{"formula": "ordered Ge₀.₂₅Si₀.₇₅O₂", "sg": "C2, no. 5", "case": "uniaxial strain ∥ [100]: -1.6%", "xc": "PBEsol", "V/N [Å³/atom]": 14.3}
{"formula": "halite (sodium chloride)", "case": "at 3 GPa", "measured": "NaCl (Fm-3m) at ambient pressure: volume = 22.19 Å³/atom (diffraction)", "xc": "PET-OMat-S (machine-learned potential)", "V/N [Å³/atom]": 20.9}
{"formula": "Cr₄AlCuS₈", "sg": "F-43m, no. 216", "case": "under biaxial strain of -1% in the (111) plane", "xc": "PBE", "V/N [Å³/atom]": 17.4}
{"formula": "AlIn2P2As", "sg": "I-4m2", "xc": "PBEsol", "V/N [Å³/atom]": 24.4}
{"formula": "hafnium tetrachloride", "sg": "P2/c, no. 13", "case": "uniaxial strain ∥ [100]: -1%", "measured": "unstrained HfCl4 (P2/c): volume = 27.35 Å³/atom (diffraction)", "xc": "PBE+D3(BJ)", "V/N [Å³/atom]": 27.2}
{"formula": "BiSb₃Te₆", "sg": "R3m, no. 160", "case": "under biaxial strain of +1% in the (0001) plane", "xc": "LDA", "V/N [Å³/atom]": 31.7}
{"formula": "Zn₂CdS₃", "sg": "R3, no. 146", "case": "under biaxial strain of +2% in the (0001) plane", "xc": "PET-MAD-S 1.6 (machine-learned potential)", "V/N [Å³/atom]": 21.9}
{"formula": "Pt₂Co₃Fe₃", "sg": "Pmmm, no. 47", "case": "uniaxial strain ∥ [100]: +1.5%", "xc": "PBEsol", "V/N [Å³/atom]": 12.1}